Calculated properties

Within HSE06 hybrid DFT, a B-for-Cu substitution in stannite-type Cu$_{2}$CdSiTe$_{4}$ (sublattice concentration 1/8) is found to have a calculated largest gap near EF of 0.852 eV and a calculated HOMO-LUMO energy gap ΔEHL of 0.000 eV.
Within GGA-PBEsol, In4GaAs4Sb in I-4m2 is found to have an arithmetic mean of the Voigt and Reuss shear moduli of 25.84 GPa, a Hill-averaged Young's modulus of 66.88 GPa, a C11 of 92.70 GPa, a C12 of 27.70 GPa, a C13 of 42.57 GPa and a C33 of 76.00 GPa.
Within r2SCAN+SOC, Cd substituting for Ta (site 1 of 2) in 6R-TaSe2 in R3m (1 in 8) (remark: doubtful: the cells may differ in a second way, such as a distortion that only some of them made, so their differences needn't come from the stated change) is found to have a density of states N(E) averaged over approximately EF ± 0.4 eV of 0.435 states/eV per atom.
The (101) surface of Cr2CoB2 in P4/mbm (7.8 Å film) was studied in HSE06 hybrid DFT, where its E_vac − EF equals 4.0 eV.
Ir2PdSi2 in C2/m, no. 12 was studied in BEEF-vdW, where its cell volume per atom equals 15 Å³/atom.
the Cu4MnS5 (100) surface in I-4, no. 82 (8.1 Å thick) was studied in HSE06 hybrid DFT, where its density of states N(E) averaged over approximately EF ± 0.2 eV equals 0.200 states/eV per atom, its spin polarization near the Fermi level equals 98.74 % and its maximum spin magnetic moment on a single atom equals 2.669 Bohr magnetons.
Within r2SCAN meta-GGA, a sheet of Sb2S3 is found to have an ionization energy of 5.5 eV.
Within GGA-PBEsol, the ZnFeTi4 (101) surface in P4/mmm, no. 123 (11.3 Å thick) is found to have a density of states N(E) averaged over approximately EF ± 0.2 eV of 0.904 states/eV per atom.
Neutral V(Ga) in GaZr4C2 in Cmcm, no. 63 (42 atoms/cell) was studied in GGA-PBEsol, where its density of states N(E) averaged over approximately EF ± 0.4 eV equals 0.583 states/eV per atom.
Neutral Mo(i) in Mo3N2 in C2/c, no. 15 (supercell of 30 atoms, under molybdenum-rich conditions) was studied in SevenNet-0 (machine-learned potential) (remark: doubtful: it relaxed to a cell whose proportions differ from the given one's by over 8%), where its ΔEf equals 3.2 eV.
Within DFT-LDA, Ge(Au) in Au2Nb in P6/mmm, no. 191 (substituted fraction x = 1/18) is found to have a density of states N(E) averaged over approximately EF ± 0.4 eV of 0.593 states/eV per atom.
Within vdW-DF, Au3RbSe2 in P-3m1, no. 164 is found to have a bulk elastic modulus of 14 GPa.
Within DFT-LDA, neutral Te(i) in ReMo3S6Te2 in Pmm2, no. 25 (24-atom cell, μi = μi(pure element)) (remark: doubtful: it includes the strain energy of another functional's geometry) is found to have a ΔEf of 2.7 eV.
MoAl2 in Cmcm was studied in HISS, where its density of states N(E) averaged over approximately EF ± 0.2 eV equals 0.155 states/eV per atom.
Sb substituting for Te in a sheet of Ti2TeSe6 (1 in 5) was studied in r2SCAN meta-GGA, where its E_vac − EF equals 5.6 eV.
Within GGA-PBEsol, Al(In) in InSc2N3 in Pmmm, no. 47 (substituted fraction x = 1/4) is found to have a substitution energy E_sub of -2.7 eV.
In experiments on bulk CoPt (phase not stated), the band gap is 0 eV (metallic, no gap). Within r2SCAN meta-GGA, the (110) surface of CoPt in P4/nmm (7.6 Å film) is found to have a calculated band gap of 0.0 eV.
Experimentally, Cu2GeSe3 (Imm2) has a band gap of 0.78 eV. Cu2GeSe3 in Cmc21 was studied in LDA+U, where its calculated lowest direct bandgap equals 0.181 eV.
Within TASK, the SrCl4 (100) surface in P-1, no. 2 (10.2 Å thick) is found to have an EA of 4.7 eV.
Within r2SCAN meta-GGA, Sn(Al) (site 1 of 6) in Al6Cu3Rh in P3m1, no. 156 (substituted fraction x = 1/18) is found to have a lattice parameter a of 4.163 Å, a unit cell dimension c of 10.03 Å, an average distance from the impurity site to the 11 nearest atoms of 2.862 Å and an atomic volume change ΔΩ/Ω0 of 1.743 %.
Zr(Hf) (next to 6 N) in Nb2Hf2CN3 in P4/mmm, no. 123 (substituted fraction x = 1/8) was studied in HSE03, where its density of states N(E) averaged over approximately EF ± 0.4 eV equals 0.363 states/eV per atom.
Experiment gives CuGaTe2 (I-42d) a = 6.013, c = 11.93 Å (chalcopyrite, 298 K) and a density of 5.99 g/cm³ (chalcopyrite). chalcopyrite copper gallium telluride was studied in r2SCAN meta-GGA, where its lattice parameter a equals 6.032 Å, its unit cell dimension c equals 12.02 Å, its mass per unit volume equals 5.901 g/cm^3, its average nearest-neighbour interatomic distance equals 2.590 Å and its average bond length from Te to its 4 closest atoms equals 2.609 Å.
ZnHgSe2 in Cm, no. 8 was studied in HISS, where its me* equals 0.09 m_0.
Pt3La2As in Fmmm, no. 69 was studied in HSE06 hybrid DFT, where its density of states N(E) averaged over approximately EF ± 0.4 eV equals 0.351 states/eV per atom.